Calculated properties

formula & symmetry & system & theory & remark & result & experiment \\
\hline
ordered CdS0.5Te0.5 & P3m1 & +1% uniaxial strain along [11-20] & PBE+D3 & - & strain energy 0.322 meV atom⁻¹; uniaxial tensile stress (negative in compression) 0.367 GPa & - \\
CdZn5S6 & R3m & +2% uniaxial strain along [0001] & MACE-MPA-0 (machine-learned potential) & - & strain energy 2.834 meV atom⁻¹; uniaxial tensile stress (negative in compression) 2.157 GPa & - \\
ordered W0.5Mo0.5S2 & - & 2D slab & HSE06@PBE & - & ionisation energy 6.00 eV & - \\
ordered Mg0.25Cd0.75O & P3m1 & - & GGA-PBE & - & mass per unit volume 5.613 g/cm^3; avg. NN distance r_NN 2.130 Å; a 3.549 Å; c lattice constant 11.54 Å; average Cd-site bond length (4 nearest neighbors) 2.205 Å & - \\
GeSiN2O & P21 & - & GGA-PBE & - & a 5.410 Å; b lattice parameter 5.027 Å; c lattice constant 5.429 Å; mass per unit volume 3.644 g/cm^3; avg. NN distance r_NN 1.707 Å; ∠(a, c) of the conventional cell 116.7 degrees & - \\
ScAlN2 & Pmn21 & Pm order with 50% unlike pairs & GGA-PBE & - & average volume per atom 12.2 Å^3/atom & - \\
TaLuSe4 & P-4m2 & - & SevenNet-0 (machine-learned potential) & - & average volume per atom 23.3 Å^3/atom & - \\
AlFeLa2O6 & R-3 & - & TPSS & - & density of states within about 0.2 eV of the Fermi energy 0.465 states/eV per atom; DOS spin polarization near E_F -100 %; largest local magnetic moment (spin contribution) 0.864 μB & - \\
Hf4TiSe10 & - & sheet & LAK & - & EA 5.26 eV & - \\
Pb3ZrTi2O9 & Cmm2 & - & r2SCAN+rVV10 & - & hole eff. mass (directional harmonic avg.) 0.593 m₀ & - \\
Co3VGeSi3 & R3 & - & MACE-MPA-0 (machine-learned potential) & - & elastic modulus C44 92.26 GPa & - \\
ordered Ga0.5Al0.5N & Cm & Cm order with 56% unlike pairs & r²SCAN & doubtful: it includes the strain energy of another functional's geometry & energy difference ΔE with respect to the Cm arrangement having 50% dissimilar-atom pairs -0.880 meV atom⁻¹ & - \\
ordered Ge0.5Si0.5S2 & I-4 & - & PET-OMat-S (machine-learned potential) & - & lowest q = 0 optical phonon frequency ν_opt (minus sign if imaginary) 95.72 cm-1 & - \\
Nb2Ta & Fmmm & - & LDA & - & density of states within about 0.2 eV of the Fermi energy 1.476 states/eV per atom; average v_F 4.659 10⁵ m/s & - \\
Pb3C2Ge & P3m1 & - & r²SCAN & - & average volume per atom 23.0 Å^3/atom & - \\
RuMn3Te8 & R-3 & - & PET-OMat-S (machine-learned potential) & - & bulk modulus B 96 GPa & - \\
Co6LiB4 & P-6m2 & - & GGA-PBE & - & mass per unit volume 7.061 g/cm^3; avg. NN distance r_NN 2.094 Å; a 6.522 Å; c lattice constant 2.577 Å; mean first-shell distance at the B site 2.108 Å & - \\
chalcopyrite CuGaS2 & I-42d & started as Cc & PET-OMat-S (machine-learned potential) & - & average volume per atom 19.1 Å^3/atom & volume = 18.75 Å³/atom (diffraction) \\
Al3P2N & Cmc21 & - & GGA-PBEsol & - & bulk modulus B 114 GPa & - \\
ordered Ge0.375Si0.625 & Cm & +1.5% biaxial strain in the (100) plane & GFN1-xTB (tight binding) & - & theoretical direct band gap 0.299 eV & - \\
AgInAsCl & P3m1 & -1% biaxial strain in the (0001) plane & BLYP & - & average volume per atom 30.9 Å^3/atom & - \\
MoSnS2Se2 & P3m1 & - & PBE+D3(BJ) & - & mass per unit volume 5.824 g/cm^3; avg. NN distance r_NN 2.553 Å; a 3.432 Å; c lattice constant 12.20 Å; average Sn-site bond length (6 nearest neighbors) 2.629 Å & - \\
Ru3LaBa2O9 & P-3m1 & - & PET-OMat-S (machine-learned potential) & without LO-TO splitting & highest-frequency Γ mode without LO–TO splitting 621 cm-1 & - \\
Ti2W2SeSTe6 & Pm & +1.5% biaxial strain in the (001) plane, other dimensions held & rev-vdW-DF2 & - & density of states within about 0.4 eV of the Fermi energy 0.433 states/eV per atom; strain energy 4.190 meV atom⁻¹; mean in-plane stress (negative in compression) 1.882 GPa & - \\